PdNiGeSi, (100)-cut slab, around 8 Å in thickness, indices relative to the ordered structure's axes, outermost Ge exchanged for Pt by PBEsol -> calculated band gap Eg 0.00 eV
HfTiMo₂Si₄ [C2/m] by PBEsol -> atomic volume 15.1 A^3/atom
YScTa₂O₈ [P2] by MACE-MPA-0 (machine-learned potential) -> G_VRH 53.11 GPa, modulus of elasticity (Hill average) 141.9 GPa, highest zone-center phonon frequency of the computed cell 791.0 cm-1, formation energy referenced to the P2/c phases of ScTaO₄ and YTaO₄ 14.49 meV/atom, Poisson's ratio νH in the Hill approximation 0.336, vL (polycrystal) 5.608 km s⁻¹
Cs2PbSnBr3Cl3 [Cmmm] by LDA -> reciprocal of the direction-averaged inverse hole effective mass 0.085 m₀
PdSn, (100)-cut slab, thickness ≈ 9 Å, Ge substituted for the outermost Sn by PBE -> average nearest-neighbor distance 2.640 Å, separation of the outermost nuclei along the surface normal 7.826 Å, nearest-neighbour distance from a substitution site to the rest of the slab 2.566 Å
TiSnSe [P3m1] by PBEsol -> lattice constant a 3.342 Å, c-axis lattice parameter 6.304 Å, mass per unit volume 6.687 g/cm^3, average nearest-neighbor distance 2.626 Å, shortest interatomic distance 2.490 Å
LiOH (lithium hydroxide) [P4/nmm], ultrathin sheet, 2 monolayers by HSE06+D4 -> calculated band gap Eg 5.39 eV
PdTeSe [P3m1], (11-20) surface, 7.9 Å film by r²SCAN -> average DOS within approximately ±0.2 eV of the Fermi level 0.480 states/eV per atom
BaCaZrHfO₆ [F4̄3m] by PBEsol -> mean high-frequency relative permittivity 4.708, directionally averaged long-wavelength refractive index 2.170, signed birefringence (nε − nω) 0.000
Ga₅BAs₆ [Pmm2], neutral As vacancy (V(As)) (site 1 of 4), 24 atoms per supercell, pure elements as reference by LAK (remark: doubtful: it includes the strain energy of another functional's geometry) -> energy of formation 3.69 eV
α-cristobalite-like carbon dioxide(100) slab [P4₁2₁2], film 4.1 angstroms in thickness by HSE06@PBE -> calculated band gap Eg 6.87 eV
BaMn₂Sb₂ [I4/mmm], Ba-site La (La(Ba)), 1 out of 5 by PBE (remark: doubtful) -> total spin moment per cell 0.338 μB, maximum spin magnetic moment on a single atom 3.652 μB
CaBe2As2 [P-3m1], (11-20) surface, 11.4 Å film by LDA -> electron affinity χ 3.14 eV
CsCrS₂(112̄0) slab [R3̄m], film 7.3 angstroms in thickness by HSE06 -> maximum spin magnetic moment on a single atom 2.987 μB
In₂AlNSb₂ [P3m1], neutral In vacancy (V(In)) (4-fold site), 24 atoms per supercell, pure elements as reference by PET-OMat-S (machine-learned potential) -> energy of formation 0.48 eV
TlGaSeTe [R3m], Te-site Br (Br(Te)), 1 out of 7 by r2SCAN+D3(BJ) -> energy of substitution 0.55 eV
Heusler VMn₂Al(110) slab, film 4.1 angstroms in thickness by r2SCAN+rVV10 (remark: doubtful) -> average DOS within approximately ±0.2 eV of the Fermi level 0.545 states/eV per atom, DOS spin polarization near EF -29.76 %, maximum spin magnetic moment on a single atom 3.196 μB
Janus SnSSe, ultrathin sheet, 2 monolayers by HSE06@PBE -> calculated band gap Eg 1.45 eV; vs experiment: SnSSe (alloy, P-3m1): band gap = 1.59 eV (nanostructure, diffuse reflectance)
NaLiAl₂O₄(010) slab [C2/m], film 4.3 angstroms in thickness by PBEsol -> valence band maximum below the vacuum level 4.98 eV
Cd₂SeSO₈ [Pm], neutral O vacancy (V(O)) (site 2 of 6), 24-atom host supercell by PBE -> mean outward NN displacement Δr around the defect -0.237 Å, maximum host-atom displacement 0.445 Å
Li₂BiSbO₆ [Amm2] by MACE-MPA-0+D3(BJ) (machine-learned potential) -> atomic volume 14.9 A^3/atom
ScGa₂AlO₆ [R3] by PBEsol -> mean high-frequency relative permittivity 4.272, directionally averaged long-wavelength refractive index 2.067, signed birefringence (nε − nω) -0.039
CdMgTe2 [P-4m2] by r²SCAN -> calculated band gap Eg 2.10 eV
fluorite-type PtAl2 [Fm-3m], Ga substituting for Al, 1 in 16 by SevenNet-l3i5 (machine-learned potential) -> energy of substitution 0.42 eV
In₂GaAl₂P₅ [Cm], neutral In vacancy (V(In)) (site 2 of 2), 30-atom host supercell by PBEsol+D3 (remark: doubtful) -> calculated widest DOS gap near the Fermi level EF 0.742 eV
Li₂ZnGe [F4̄3m] by r²SCAN (remark: doubtful: it includes the strain energy of another functional's geometry) -> formation energy from the elements -0.35 eV/atom
Ga₂AlAsSb₂ [P3m1] by PBE -> atomic volume 28.0 A^3/atom
ordered SnS₁.₂₅Se₀.₇₅ [Pm], neutral Se vacancy (V(Se)) (site 2 of 3), 24-atom host supercell by HSE06@PBE -> calculated widest DOS gap near the Fermi level EF 0.666 eV, calculated gap between the highest occupied and lowest unoccupied levels 0.666 eV; vs experiment: undoped SnS1.25Se0.75 (alloy, P-3m1): optical gap = 1.71 eV (300 K, piezoreflectance)
Zr₂Pt₂SiGe₃ [Pmm2] by MACE-MPA-0 (machine-learned potential) -> G_VRH 53.52 GPa, modulus of elasticity (Hill average) 141.2 GPa, highest zone-center phonon frequency of the computed cell 251.3 cm-1, Poisson's ratio νH in the Hill approximation 0.319, vL (polycrystal) 4.538 km s⁻¹, vt (polycrystal) 2.341 km s⁻¹
AlPb₂TaO₆ [Pmm2], neutral O vacancy (V(O)) (site 4 of 5), 40 atoms per supercell, pure elements as reference by PBEsol -> energy of formation 5.67 eV
Ir₃Co₇ [P3m1] by SevenNet-l3i5 (machine-learned potential) -> K0 230 GPa
fcc lithium, neutral C interstitial (Cᵢ), 36 atoms per supercell, pure elements as reference by PBEsol -> energy of formation 1.86 eV